Task: estimate the MACE-MPA-0 (machine-learned potential) result for inverse perovskite Ba3OPb (space group Pm-3m).
Answer: atomic volume 33.9 Å³/atom
Measurements on Ba3OPb (Pm-3m) find a volume of 32.54 Å³/atom (diffraction).

Task: estimate the DFT-PBE result for Cs2Se (space group P6_3/mmc) (at 1 GPa).
Answer: atomic volume 40.7 Å³/atom